Calculated properties

Compound; Space group; System; Method; Result; lab value
barringerite (Fe2P); -; Ni atom occupying a Fe lattice site (15-fold site), 5.56% Ni; DFT-PBEsol; "density of states within about 0.4 eV of the Fermi level 0.941 states/eV per atom; spin polarisation near the Fermi level -37.30 %; net spin moment of the cell 23.2 μB; largest spin moment on one atom 2.106 μB"; -
BaSrMgTeO6; F-43m, no. 216; neutral interstitial Mg, 40-atom cell; HSE06@PBE; calculated gap between filled and empty levels 2.134 eV; -
stishovite (SiO2); P42/mnm, no. 136; neutral missing O atom, under +1.2% of biaxial strain in the (001) plane, 24-atom cell; vdW-DF; "calculated widest gap near the Fermi level 3.540 eV; calculated gap between filled and empty levels 3.540 eV"; undoped SiO2 (P42/mnm): optical gap = 8.75 eV (single crystal, 290 K, optical absorption threshold)
hcp Al; P63/mmc, no. 194; (0001) face, 4.7 Å film; DFT-PBE; work function 4.18 eV; Al (fcc, Fm-3m): work function = 4.3 eV